TaNbC2 (Pmm2); PET-OMat-S (machine-learned potential); volume: 12 Å³/atom
WSn$_{2}$SiO$_{8}$ (R3m), at 2 GPa; PET-MAD-S 1.6 (machine-learned potential); volume: 25 Å³/atom
Ca$_{2}$BaF$_{6}$ (P$\bar{3}$m1), ordered, space group P3m1, 17% unlike pairs; PET-MAD-S 1.6+D3(BJ) (machine-learned potential); volume: 15 Å³/atom
AlB$_{3}$N$_{4}$ (Pm); PBEsol; volume: 8 Å³/atom
Cs2Ge2Cl3Br3 (Cm); LDA; volume: 29 Å³/atom
W$_{2}$GeSiO$_{8}$ (Cmm2); PBE (remark: doubtful: this method may have relaxed the cell to another structure than the given one); volume: 11 Å³/atom
Os$_{4}$YSb$_{12}$ (Im$\bar{3}$); PET-OMAD-S (machine-learned potential); volume: 24 Å³/atom
GeSc$_{2}$Se$_{2}$Te$_{2}$ (I$\bar{4}$m2), +0.75% axial strain in the [100] direction; PBE; volume: 27 Å³/atom
LaLuO$_{3}$ (lanthanum lutetium oxide) (Pnma); SCAN (remark: doubtful: the cell isn't fully relaxed); volume: 15 Å³/atom
AlGaSb$_{2}$ (C2/m), under biaxial strain of -2% in the (001) plane; PET-OMAD-S (machine-learned potential); volume: 22 Å³/atom
rock-salt lanthanum nitride, under biaxial strain of +3% in the (001) plane; r2SCAN; volume: 19 Å³/atom; vs lab value: unstrained LaN (Fm-3m): volume 18.50 Å³/atom (diffraction)
CdYRbN$_{2}$ (P222); PBEsol; volume: 24 Å³/atom
SnMg$_{2}$GeO$_{6}$ (Cm), under biaxial strain of -0.8% in the (100) plane; PBEsol; volume: 12 Å³/atom
NbHfP$_{2}$ (P$\bar{6}$m2); PET-MAD-S 1.6 (machine-learned potential); volume: 17 Å³/atom
Sn$_{3}$Cu$_{2}$Au$_{6}$Pd (P$\bar{3}$m1), at 6 GPa; PBEsol; volume: 17 Å³/atom
Hg$_{5}$SeTe$_{4}$ (Imm2); LDA; volume: 32 Å³/atom
orthorhombic germanium telluride; rev-vdW-DF2; volume: 30 Å³/atom; vs lab value: GeTe (Fm-3m): volume 27.16 Å³/atom (diffraction)
KAlF4 (I-4m2); revPBE; volume: 19 Å³/atom; vs lab value: KAlF4 (P4/mbm): volume 13.05 Å³/atom (diffraction)
CsCdBr$_{3}$ (cesium cadmium bromide) (P6$_{3}$/mmc); PET-OMat-S (machine-learned potential); volume: 38 Å³/atom; vs lab value: CsCdBr3 (P63mc): volume 34.87 Å³/atom (293 K, diffraction)
VGeGa (Fdd2); PBEsol; volume: 14 Å³/atom
VNb$_{2}$Ta$_{3}$N$_{6}$ (P3), under biaxial strain of -1.2% in the (0001) plane; PBE; volume: 11 Å³/atom
Li$_{3}$PS$_{4}$ (lithium thiophosphate) (I$\bar{4}$2m); r2SCAN; volume: 20 Å³/atom
SnSi$_{4}$Ge$_{5}$ (I$\bar{4}$), -0.5% axial strain in the [001] direction; PET-MAD-S 1.6 (machine-learned potential); volume: 23 Å³/atom
InGaNSb (Pmc21), -2% uniaxial strain along [001]; LDA; volume: 21 Å³/atom